C33: calculated and measured

t-Te. Calculations give 68.53 GPa with r2SCAN+D3(BJ)-ATM, 63.95 GPa with RPBE+D3 and 88.38 GPa with GGA-PBEsol. Experiment gives 72.2 GPa (single crystal, 295 K, sound velocity), 71 GPa (single crystal) and 70.8 GPa (trigonal, single crystal, 298 K).

berndtite (SnS2) (P-3m1). Calculations give 11.2 GPa with GGA-PBEsol, 12.5 GPa with r²SCAN and 2.7 GPa with PBE0. Experiment gives 39 GPa (2H (also labelled 1T), trigonal berndtite, single crystal, 295 K, rho*v_L^2 from time-domain Brillouin scattering velocity).

hcp Er. Calculations give 88.8 GPa with GGA-PBE, 99.8 GPa with DFT-LDA and 88 GPa with r²SCAN. Measurements give 85.54 GPa (hexagonal, single crystal, 298 K), 84.7 GPa (single crystal), 85.5 GPa (hcp, single crystal, 298 K) and 84.45 GPa (hcp, 300 K).

In (I4/mmm). Calculations give 38.9 GPa with GGA-PBE, 51.3 GPa with AM05 and 41.8 GPa with r²SCAN. Measurements give 45.15 GPa (bct, single crystal, 300 K) and 44.4 GPa (single crystal, 293 K).

LaF3 (P-3c1). Calculations give 224 GPa with r²SCAN. In the lab it is 222 GPa (Brillouin scattering).

InPS4 (I-4). Calculations give 28.26 GPa with GGA-PBE, 35.1 GPa with r²SCAN and 39.65 GPa with DFT-LDA. Measurements give 40.7 GPa (Brillouin scattering) and 40.56 GPa (Brillouin scattering).

Tl3AsSe3 (R3m). Calculations give 38.6 GPa with DFT-LDA, 25.6 GPa with r²SCAN and 17.4 GPa with HSE. Experiment gives 37.2 GPa (acoustic velocity).

Be3Al2Si6O18 (P6/mcc). Calculations give 272 GPa with GGA-PBEsol, 290 GPa with PBE0 and 290 GPa with HSE. Experiment gives 283.4 GPa (hexagonal, single crystal, 298 K) and 277.6 GPa (beryl, single crystal, 298 K).

YbAgGe (P-62m). Calculations give 109 GPa with r²SCAN, 122 GPa with DFT-LDA and 110 GPa with GGA-PBEsol. Experiment gives 39.7 GPa (ZrNiAl type, single crystal, 4.2 K, ultrasonic phase comparison).

ferroelectric LiTaO3 (R3c). Calculations give 284.8 GPa with DFT-LDA, 285.3 GPa with r²SCAN and 259.3 GPa with GGA-PBE. Experiment gives 275 GPa (single crystal, 298 K, constant field), 278.1 GPa (single crystal, 298 K, constant field) and 275.22 GPa (single crystal, constant field).

apatite Ca5(PO4)3F. Calculations give 165 GPa with GGA-PBE, 142 GPa with RPBE and 193 GPa with r²SCAN. Measurements give 185.7 GPa (ultrasonic) and 180.5 GPa (fluorapatite, sonic velocity).

Ba2TiSi2O8 (P4bm). Calculations give 99.2 GPa with r²SCAN. Experiment gives 100 GPa (fresnoite, 298 K) and 83 GPa (fresnoite, 298 K, constant electric field).

hcp Hf (P63/mmc). Calculations give 214 GPa with HSE, 204 GPa with r²SCAN and 215 GPa with DFT-LDA. Measurements give 196.9 GPa (hcp, single crystal, 298 K, contains 4.1 mass% Zr).

C40 VSi2 (P6422). Calculations give 438 GPa with GGA-PBE, 467.4 GPa with GGA-PBEsol and 466 GPa with r²SCAN. Measurements give 422.3 GPa (experimental value quoted from Chu et al. 1996).

alpha-Zr (P63/mmc). Calculations give 176 GPa with DFT-LDA, 172.7 GPa with GGA-PBEsol and 180 GPa with HSE. Experiment gives 164.8 GPa (hcp, single crystal, 298 K), 173 GPa and 164.9 GPa (α, hcp, single crystal, 292.85 K, adiabatic).

PbFCl-type SrBrF. Calculations give 45.66 GPa with PET-OMAD-S (machine-learned potential), 42.7 GPa with r²SCAN and 51.44 GPa with GGA-PBEsol. Measurements give 53.3 GPa.